We ran DFT (LDA) on Na₂OSb₂Ti₂ (space group I4/mmm) ((110)-plane biaxial strain: +3.6%) and found that its near-Fermi-level density of states (DOS, window half-width ≈ 0.2 eV) is 0.525 states/eV per atom and its maximum local spin moment is 0.000 μB. When cubic CdCl₃Cs (space group Pm3̄m) ((001)-plane biaxial strain: +1%) is calculated with mBJ, the calculated Eg^dir is 4.300 eV. When unstrained CdCl3Cs (P63/mmc) is measured, the optical gap is 4.75 eV (optical absorption). We ran DFT-PBEsol on HfP₂Sr (space group R3̄m) and found that its elastic tensor component C13 is 56.54 GPa, its elastic tensor component C33 is 149.6 GPa and its elastic tensor component C44 is 71.05 GPa. When BaHfO₆SnSr (space group F4̄3m) is calculated with DFT-PBE, the calculated band-gap energy is 3.79 eV. We ran r²SCAN+D3(BJ) on In2SeS (space group P-6m2) (-2% biaxial strain in the (0001) plane) and found that its hole effective mass mh* harmonically averaged over directions is 0.345 m₀, its strain energy is 6.923 meV atom⁻¹ and its mean biaxial stress (tension positive) is -2.002 GPa. When AgBSi (space group P6₃/mmc) is calculated with DFT (LDA), the near-Fermi-level density of states (DOS, window half-width ≈ 0.2 eV) is 0.147 states/eV per atom. When ilmenite-type MnGeO3 (space group R-3) (at 20 GPa) is calculated with DFT-r2SCAN, the hole effective mass mh* harmonically averaged over directions is 2.627 m₀ and the maximum local spin moment is 4.464 μB. Measurements on MnGeO3 (R-3) find an ordered moment of 4.6 μB (for Mn, at 4.2 K, by neutron diffraction, on a powder). When RuCoPtAl3 (space group P4mm) is calculated with PET-OMat-S (machine-learned potential), the lowest Γ-point phonon frequency excluding acoustic modes (imaginary reported as negative) is 93.43 1/cm.